DFT results

| Formula | Symmetry | Case | Functional | Remark | Result | expt. |
|---|---|---|---|---|---|---|
| trigonal In3Se4 | P-3m1 | - | r²SCAN+rVV10 | - | average surface energy of the equilibrium crystal shape 0.33 J m⁻²; Wulff area fraction of the main facet family 52 %; flatness of the equilibrium crystal shape 2.27; degree of elongation of the equilibrium particle shape 1; energy of formation of a 5 nm nanocrystal -0.578 eV per atom | - |
| hexagonal AlC3Zr4 | P63/mmc | - | r²SCAN | - | surface energy of the most stable facet and termination in the C-rich limit 1.99 J m⁻²; work function Φ for the most stable facet and termination at the C-rich limit 4.54 eV | - |
| triclinic Bi4Rh4Sb3Sn(100) slab | P1 | - | r²SCAN+rVV10 | - | surface energy per unit area 1.02 J m⁻² | - |
| monoclinic Li2ZrO3 | C2/c | - | HSE06 | - | computed minimum vertical gap between the valence and conduction bands 5.60 eV; computed band gap with SOC 5.60 eV; ρ_calc 4.20 g/cc; ΔE vs. competing phases 9 meV/atom | smallest direct gap 5.5 eV (powder, UV-vis diffuse reflectance), density 4.15 g/cm³ |
| monoclinic Al7Ca2Gd4NO23Si3 | C2 | - | r²SCAN | the magnetic order is undecided | largest local moment 6.86 Bohr magnetons; μ_0M_s 0.00 T; FM stabilisation energy against the most favourable competing order 0.0 meV per magnetic atom | - |
| ZnSiO3 | P4/mbm | - | r²SCAN+rVV10 | - | average volume per atom 13.8 Å³ per atom | ZnSiO3 (C2/c): volume 11.05 Å³/atom (diffraction) |
| rhombohedral Ca8LaPt6 | R-3 | - | r²SCAN+rVV10 | - | E_form -0.86 eV per atom | - |
| trigonal YO (yttrium monoxide) | P-3m1 | - | r²SCAN | - | average volume per atom 18.9 Å³ per atom | - |
| NaNiCoO4 | C2/m | - | r²SCAN+U+rVV10 | - | magnetization M 0.00 μ_B/atom | - |
| monoclinic Lu2O4 | C2/m | - | DD-r²SCANH with spin-orbit coupling | - | energy by which the lowest direct gap exceeds the band gap with the DD-r2SCANH functional 0.06 eV | - |
| rhombohedral As2Ba6Ca2Te5 | R-3m | - | HSE06 | - | computed electronic band gap 2.17 eV | - |
| rhombohedral BaHfF6 (barium hexafluorohafnate) | R-3 | - | r²SCAN | - | incompressibility 42 GPa | - |
| orthorhombic Be2CuGaTe4 | Pmn21 | - | HSE06 with spin-orbit coupling | - | computed electronic band gap 1.37 eV | - |
| cubic MgNbRhZn(100) slab | F-43m | - | r²SCAN | may be polar | surface energy per unit area 1.89 J m⁻² | - |
| triclinic BeBi7Pd16 | P-1 | - | r²SCAN | - | average volume per atom 18.1 Å³ per atom | - |
| Na2TaW5N8 | P3m1 | - | r²SCAN | - | average volume per atom 10.5 Å³ per atom | - |
| orthorhombic SmBr3 (samarium(III) bromide) | Cmcm | (010) face | HSE06, with the vacuum from r²SCAN+rVV10 | 4f levels left out | HSE06 ionization potential 7.47 eV; HSE06 electron affinity 3.79 eV | - |
| cubic C7Hf2Zr6 | Fm-3m | - | r²SCAN | - | average volume per atom 13.8 Å³ per atom | - |
| delafossite CuAlO2 | R-3m | - | r²SCAN | - | average volume per atom 9.9 Å³ per atom | volume 10.04 Å³/atom (diffraction) |
| triclinic Hg11RuS8Te4 | P1 | - | r²SCAN+rVV10 | - | E_form -0.12 eV per atom | - |
| Ta2PtAl3 | P63/mmc | - | r²SCAN | - | ρ_calc 11.47 g/cc; ΔE vs. competing phases -63 meV/atom; cohesion energy 6.09 eV per atom; DOS at EF 0.28 per eV per atom | - |
| ScNi5 | F-43m | - | r²SCAN | - | incompressibility 175 GPa | - |
| monoclinic FeO12Si5 | P2 | - | r²SCAN+U | - | incompressibility 35 GPa | - |
| monoclinic GdHg7LiS8Se8Zn7 | Cm | - | r²SCAN+rVV10 | the magnetic order is undecided | largest local moment 6.96 Bohr magnetons; μ_0M_s 0.11 T; FM stabilisation energy against the most favourable competing order 0.0 meV per magnetic atom | - |
| rhombohedral LaO4Y2 | R-3m | - | r²SCAN | the magnetic order is undecided | largest local moment 0.12 Bohr magnetons; μ_0M_s 0.05 T; absolute value of the spin polarization at EF 1 % | - |
| Ni2Pd4Cu3In3 | P4/mmm | - | r²SCAN | - | incompressibility 152 GPa | - |
| tetragonal PtS (platinum(II) sulfide) | P42/mmc | (112) face | r²SCAN+rVV10 | - | surface energy per unit area 1.35 J m⁻² | - |
| tetragonal Co3Ga4Mg9O9 | P4/mmm | - | r²SCAN | the magnetic order is undecided | magnetization M 0.03 μ_B/atom | - |
| hexagonal OTi2Zn | P63/mmc | - | r²SCAN | - | magnetization M 0.00 μ_B/atom | - |
| Ta8N13 | Pmm2 | - | r²SCAN | - | magnetization M 0.00 μ_B/atom | - |
| orthorhombic LaNb3O9 | Pnma | - | r²SCAN | - | modulus of rigidity (G) 92 GPa; tensile modulus 236 GPa | - |
| trigonal C2TiV2 | P-3m1 | - | r²SCAN | - | E_form -0.67 eV per atom | - |